C4H8Cd3N6O10S2 (P21/c): theory against experiment

Volume: calculated: r²SCAN+rVV10 11.37 Å³/atom | measured: 11.54 Å³/atom (296 K, diffraction)